Computed values

Sr2Pd4BiSb [C2/c] by r²SCAN => cell volume per atom 24.2 Å³ per atom
Fe2CoPt2Ni [P4mm] by r²SCAN => cell volume per atom 12.9 Å³ per atom
Mg2Hg4SeS5 [P1] by GGA-PBEsol => cell volume per atom 24.9 Å³ per atom
Ba2SrCaS4 [Cmmm] by r²SCAN => cell volume per atom 29.6 Å³ per atom
CdBe2Se2S [Cc] by r²SCAN => cell volume per atom 19.4 Å³ per atom
Mg2Pt5P2 [P4/mmm] by DFT-LDA => cell volume per atom 15.0 Å³ per atom
RbHgF2Br [P2_1/m] by r2SCAN+D3(BJ)-ATM => cell volume per atom 24.9 Å³ per atom
HfTiNbMn3 [I4/mmm] by GGA-PBEsol => cell volume per atom 14.0 Å³ per atom
Ru5GeSi4 [P4/mmm] by GGA-PBEsol => cell volume per atom 12.6 Å³ per atom
Rb2TeCl6 [I4/m] by PET-MAD-S 1.6+D3(BJ) (machine-learned potential) => cell volume per atom 29.2 Å³ per atom; vs expt.: Rb2TeCl6 (Fm-3m): volume = 29.66 Å³/atom (diffraction)
LaGaAl3 [I4mm] by GGA-PBEsol => cell volume per atom 20.3 Å³ per atom
Zn2Ga3Al3 [C2/m] by GGA-PBEsol => cell volume per atom 16.1 Å³ per atom